Calculated properties

PET-OMat-S (machine-learned potential) predicts that Al2NP (space group P3m1, trigonal) (under +2.25% shear between [0001] and [1-100]) (remark: without LO-TO splitting) has a maximum zone-center phonon frequency (no LO-TO splitting) of 626 cm⁻¹. PET-OMat-S (machine-learned potential) gives BiCrO3 (space group R32, rhombohedral) (ε = -3% along [0001], all other strain components zero) (remark: without LO-TO splitting) a maximum zone-center phonon frequency (no LO-TO splitting) of 608 cm⁻¹. PBEsol predicts that AlN2Sc (space group P3m1, trigonal) (remark: without LO-TO splitting) has a maximum zone-center phonon frequency (no LO-TO splitting) of 662 cm⁻¹. MACE-MPA-0 (machine-learned potential) predicts that SiN2O7 (space group P63/m) (remark: without LO-TO splitting) has a maximum zone-center phonon frequency (no LO-TO splitting) of 933 cm⁻¹. Stillinger-Weber (force field) gives S3SeZn4 (space group P3m1, trigonal) (at p = 3 GPa) (remark: without LO-TO splitting) a maximum zone-center phonon frequency (no LO-TO splitting) of 480 cm⁻¹. CHGNet 0.3.0 (machine-learned potential) predicts that MoNbO5 (space group I4mm, tetragonal) (remark: without LO-TO splitting) has a maximum zone-center phonon frequency (no LO-TO splitting) of 888 cm⁻¹. PBE predicts that CuPt-ordered AsGa2P (ε = +1.5% along [11-20], all other strain components zero) (remark: without LO-TO splitting) has a maximum zone-center phonon frequency (no LO-TO splitting) of 334 cm⁻¹. PBE predicts that half-Heusler BiPdY (space group F-43m, cubic) (+3% strain applied along the [110] axis) (remark: without LO-TO splitting) has a maximum zone-center phonon frequency (no LO-TO splitting) of 152 cm⁻¹. rigid-ion Morse (force field) gives MgZnGe2O6 (space group R3) (remark: without LO-TO splitting) a maximum zone-center phonon frequency (no LO-TO splitting) of 865 cm⁻¹. In the lab, unstrained BaO3Ti (P4mm) shows a highest zone-centre phonon of 515 cm⁻¹ (single crystal, Raman). PET-MAD-S 1.6 (machine-learned potential) predicts that cubic perovskite BaO3Ti ((001)-plane biaxial strain: -1.6%) (remark: without LO-TO splitting) has a maximum zone-center phonon frequency (no LO-TO splitting) of 478 cm⁻¹. MACE-MPA-0 (machine-learned potential) gives Mg3O7Zr2 (space group Cmc21, orthorhombic) (remark: without LO-TO splitting) a maximum zone-center phonon frequency (no LO-TO splitting) of 689 cm⁻¹. PBE gives cubic double perovskite AgBr6Cs2In (remark: without LO-TO splitting) a maximum zone-center phonon frequency (no LO-TO splitting) of 154 cm⁻¹. AM05 predicts that Ti2Pt2SiGe (space group P-4m2) (-3.6% uniaxial strain along [100]) (remark: without LO-TO splitting) has a maximum zone-center phonon frequency (no LO-TO splitting) of 343 cm⁻¹. PET-MAD-S 1.6 (machine-learned potential) gives AgIn (space group P-6m2, hexagonal) (ε = +2.25% along [11-20], all other strain components zero) (remark: without LO-TO splitting) a maximum zone-center phonon frequency (no LO-TO splitting) of 138 cm⁻¹. MACE-MPA-0 (machine-learned potential) predicts that O4SiTi (space group Pmma, orthorhombic) (remark: without LO-TO splitting) has a maximum zone-center phonon frequency (no LO-TO splitting) of 1117 cm⁻¹. PET-OMAD-S (machine-learned potential) predicts that CaGaGeH (space group P3m1, trigonal) (remark: without LO-TO splitting) has a maximum zone-center phonon frequency (no LO-TO splitting) of 1177 cm⁻¹.